Formula & Space group & Case & Theory & Remark & Electron affinity [eV] & observed \\
\hline
GaAl2P3 & Imm2 & (010) surface, 5.8 Å film & DFT-LDA & - & 5.13 & - \\
Sn4S3Se5 & Pm & sheet, 1 layer & PBE+D3(BJ) & doubtful & 5.15 & - \\
ordered In$_{0.5}$Ga$_{0.5}$Se & P3m1 & nanosheet, 2 layers & PBE+D3(BJ) & - & 4.61 & - \\
Cs$_2$HF(11-20) surface & R-3m & 8.8 Å film & PBEsol+D3(BJ) & - & 0.68 & - \\
Ge$_2$SiC(11-20) surface & P3m1 & 7.1 Å film & r²SCAN & - & 4.28 & - \\
ordered Si$_{1.5}$Ge$_{0.5}$C(010) surface & Cc & 10.1 Å film & MS2 & - & 4.76 & - \\
Pb$_2$O$_3$(010) surface & Cmcm & 16.6 Å film & vdW-DF2 & - & 4.25 & - \\
Ga$_3$PAsSb(11-20) surface & P3m1 & 8.1 Å film & GGA-PBEsol & - & 4.07 & - \\
2H-WTe$_2$ & P6$_3$/mmc & nanosheet, 4 layers & HSE06@PBE & - & 3.45 & - \\
TiZrPb$_2$O$_6$(010) surface & Amm2 & 16.0 Å film & GGA-PBEsol & - & 3.10 & - \\
wurtzite InSb & P63mc & (11-20) surface, 6.9 Å film & GGA-PBEsol & - & 4.29 & InSb (F-43m): electron affinity = 4.57 eV \\
WSSe & Cm & nanosheet, 2 layers & PBE+D3(BJ) & doubtful & 3.94 & - \\
zinc-blende GaP & F-43m & (110) surface, 11.5 Å film & DFT-LDA & - & 4.52 & electron affinity = 3.74 eV ((110) face, photoemission ionisation energy less the band gap) \\
BiSbSeTe$_2$ & R3m & nanosheet, 3 layers & DFT-LDA & doubtful & 4.95 & - \\
wurtzite AlAs(10-10) surface & - & 10.5 Å film & HSE06@PBE & - & 3.46 & AlAs (F-43m): electron affinity = 3.5 eV (300 K) \\
tetradymite-type Bi$_2$Se$_2$Te & - & nanosheet, 2 layers & PBE+D3(BJ) & - & 4.79 & - \\
GeSb$_2$Se$_4$ & R3m & nanosheet, 1 layer & DFT-LDA & doubtful & 4.79 & - \\
Sn$_5$MgO$_6$ & Cm & nanosheet, 2 layers & DFT-LDA & doubtful & 3.54 & - \\
MgZnO2 & Pmc21 & (010) surface, 16.8 Å film & DFT-LDA & - & 3.68 & - \\
ZnSiN2 & P3m1 & (11-20) surface, 7.6 Å film & PBEsol+D3(BJ) & - & 4.14 & - \\
ordered AlAs$_{0.5}$Sb$_{0.5}$(11-20) surface & P3m1 & 12.5 Å film & GGA-PBEsol & - & 4.01 & - \\
CdO(001) surface & Fm-3m & 11.9 Å film & r²SCAN & - & 4.92 & - \\
CsCl & Pm-3m & (110) surface, 8.4 Å film & GGA-PBE & - & 0.96 & - \\
Si(110) surface & - & 3.8 Å film, hydrogen-capped & rev-vdW-DF2 & - & 3.09 & - \\